First-principles data

compound	space group	case	theory	remark	result	expt.
post-perovskite MgGeO$_{3}$	Cmcm	-	G0W0 from r²SCAN, before the exciton	-	one-shot GW bandgap before subtracting the exciton binding energy 5.57 eV	-
Y5Si2As2	Cmce	-	DFT-r2SCAN	-	shear modulus μ 42 GPa; elastic modulus (E) 107 GPa	-
Hf$_{5}$Ge$_{3}$B	P6$_{3}$/mcm	-	DFT-r2SCAN	-	shear modulus μ 102 GPa; elastic modulus (E) 249 GPa	-
HfCa$_{6}$O$_{8}$	Fm-3m	La substitutional on Hf (La$_{\mathrm{Hf}}$)	the study of a defect (r²SCAN, against HSE06's band edges, with one trapped carrier's self-interaction removed)	-	defect formation energy E$_{f}$ (E$_{F}$ at midgap, most favorable chemical potentials) 2.08 eV	-
La$_{2}$C$_{3}$N$_{6}$	C2/m	-	DFT-r2SCAN	-	average volume per atom 15.0 Å³ per atom	-
C$_{6}$H$_{8}$N$_{4}$	Pna2$_{1}$	-	DFT-r2SCAN	-	average volume per atom 8.6 Å³ per atom	volume 8.45 Å³/atom (100 K, diffraction)
IrMg$_{2}$O$_{4}$	C222$_{1}$	(001) facet	DFT-r2SCAN	-	surface energy per unit area 1.49 J m-2	-
ordered W$_{0.25}$Mo$_{0.75}$Se$_{2}$	P-6m2	-	r²SCAN+rVV10	-	shear modulus μ 36 GPa; elastic modulus (E) 86 GPa	-
La2Ir2O7	Fd-3m	-	DFT-r2SCAN	-	volumetric mass density 8.90 g/cc; energy above the convex hull of competing phases 22 meV/atom; cohesive energy 6.02 eV per atom; electronic density of states at the Fermi level N(E$_{F}$) 0.38 per eV per atom	-
Sr-hardystonite (ZnSr$_{2}$Si$_{2}$O$_{7}$)	-	-	an estimate of Ce³⁺'s light (r²SCAN+U ΔSCF and a learned potential's force constants, scaled to measurement)	-	predicted energy of the 5d–4f luminescence of Ce³⁺ 3.52 eV	-
Au2GeO3	P212121	(101) surface	DFT-r2SCAN	-	surface energy per unit area 0.59 J m-2	-
ScGeSe	P4/nmm	-	DFT-HSE06	-	calculated VBM–CBM gap 0.00 eV	-
Cu$_{3}$AsTe$_{4}$	Cm	-	r²SCAN+rVV10	-	volumetric mass density 6.18 g/cc; cohesive energy 3.11 eV per atom; electronic density of states at the Fermi level N(E$_{F}$) 0.417 per eV per atom	-
TlNbOI4	C2	carriers: holes	DFT-HSE06	-	minimum effective mass of holes over all directions at the HSE06 level 0.28 m₀; HSE06 hole effective mass along the heaviest direction 0.99 m₀; assured hole DOS mass m$_{dh}$ calculated with the HSE06 hybrid functional 0.55 m₀; valence band complexity factor N$_{v}$*K* from HSE06 1.1; assured hole complexity factor calculated with the HSE06 hybrid functional 1.1; min[E$_{VB1}$(k) − E$_{VB2}$(k)] for the top two valence bands near the VBM (HSE06) 0.31 eV	-
Zr4CuO2	Cmcm	(010) surface, slab: large	RPBE	-	RPBE adsorption energy of H -0.926 eV	-
Pt$_{2}$Si	I4/mmm	interstitial S (S$_{\mathrm{i}}$)	DFT-r2SCAN	with the framework broken	E$_{b}$ of one added S atom -3.30 eV	-
Ga$_{3}$AlN$_{20}$O$_{56}$	I-4	NM calculation	HSE06+D3	-	average volume per atom 13.1 Å³ per atom	-
Ga$_{10}$NiLa$_{2}$	I4/mmm	-	r²SCAN+rVV10, quasi-harmonic to first order	-	mode-averaged Grüneisen parameter at room temperature calculated with the r²SCAN functional 1.64; thermal pressure coefficient αK_T at room temperature calculated with r²SCAN 3.49 MPa/K	-
InBi$_{2}$O$_{6}$	P321	-	DFT-r2SCAN	-	ΔE$_{f}$ -1.18 eV per atom	-
Ta3W	Immm	interstitial F	DFT-r2SCAN	-	E$_{b}$ of one added F atom 0.93 eV; relaxation volume Ω$_{rel}$ of an interstitial fluorine atom 9.7 Å^3; change in total magnetic moment of the cell on adding one F atom 0.00 μ_B	-
CaSiO3	P21/c	-	QSGW	-	calculated VBM–CBM gap 9.49 eV	-
Nb5Sb4	I4/m	(110) surface	RPBE	-	RPBE adsorption energy of H 0.31 eV; RPBE E$_{ad}$(OH) -0.598 eV; ΔE_H* − ΔE_OH* from RPBE 0.91 eV	-
ZrPt8	I4/mmm	(211) surface	DFT-r2SCAN	-	work function φ 4.99 eV	-
NbMn$_{7}$Li$_{16}$Te$_{8}$O$_{48}$	P1	-	r²SCAN+U	-	magnetic moment 0.28 μB per atom	-